Simulation summary

- AlB2-type ZrB2 (space group P6/mmm): DFT-PBEsol cell volume per atom 10 A^3/atom; vs experiment: volume = 10.18 Å³/atom (diffraction)
- orthorhombic CaCl2 (space group Pnnm): DFT-PBEsol cell volume per atom 27 A^3/atom; vs experiment: volume = 28.09 Å³/atom (diffraction)
- rock-salt SrO, -0.5% isotropic strain within the (111) plane: PBEsol+D3 cell volume per atom 16 A^3/atom; vs experiment: unstrained SrO (Fm-3m): volume = 14.99 Å³/atom (diffraction)
- antifluorite Rb2S (space group Fm-3m), +2.4% isotropic strain within the (110) plane: DFT-PBEsol cell volume per atom 39 A^3/atom; vs experiment: unstrained Rb2S (Fm-3m): volume = 37.31 Å³/atom (diffraction)